Calculated properties

Within PBE+D3(BJ), v_Se× (next to 3 Ti) in PtTiSe₄ (No. 164) (periodic cell with 24 atoms) is found to have a density of states within about 0.4 eV of the Fermi energy of 0.451 states/eV per atom.
A (101̄0)-oriented surface of palladium ditelluride (PdTe₂) (No. 164) (10.6 Å slab) was studied in GGA-PBEsol (remark: doubtful), where its density of states within about 0.2 eV of the Fermi energy equals 0.325 states/eV per atom.
Within SevenNet-0 (machine-learned potential), Li_Cu (site 1 of 3) in Sn₂Cu₅Ag (No. 38) (1 of 20 replaced) is found to have a ΔE_sub of -0.73 eV.
Within rSCAN, the (001) surface of rock-salt ScP (Fm-3m) (10.5 Å film) is found to have a WF of 4.48 eV.
A (100)-oriented surface of AuRbS (No. 63) (6.6 Å slab) was studied in PBEsol+D3(BJ), where its E_vac − E_VBM equals 4.49 eV.
A (101̄0)-oriented surface of wurtzite aluminum phosphide (16.6 Å slab) was studied in LDA, where its computed minimum direct band gap equals 1.800 eV. In the lab, bulk AlP (F-43m) shows a smallest direct gap of 3.6 eV (298 K, at zone centre).
MoTaS₄ (No. 59) was studied in PET-OMat-S (machine-learned potential) (remark: doubtful: it includes the strain energy of another functional's geometry), where its formation energy from the elements equals -0.94 eV/atom.
Within HSE06@PBE, the (100) surface of SnSiO4 (Pmn21) (9.0 Å film) is found to have an electron affinity of 5.77 eV.
An ultrathin sheet of Ga₆Te₃Se₂S was studied in GGA-PBE (remark: doubtful: the cell and its end members may not have kept one structure), where its mixing energy relative to isostructural Ga₂TeSe and Ga₂TeS sheets equals -1.741 meV atom⁻¹.
InAlPSb (R3m) was studied in GGA-PBEsol, where its formation energy from the elements equals -0.18 eV/atom.
Within optB86b-vdW, Br_S (site 2 of 4) in MoWSe₂S₂ (No. 156) (1 of 12 replaced) (remark: doubtful) is found to have a cell spin magnetic moment of 0.094 μ_B and a largest on-site spin moment of 0.020 μ_B.
Within GGA-PBEsol, a neutral O vacancy (site 5 of 6) in MgZnO2 (P3m1) (36-atom cell) is found to have a computed largest energy gap near the Fermi level of 0.949 eV and a computed HOMO-LUMO gap of 0.949 eV. As measured, MgZnO2 (alloy, P63mc) has a band gap of 4.5 eV (film).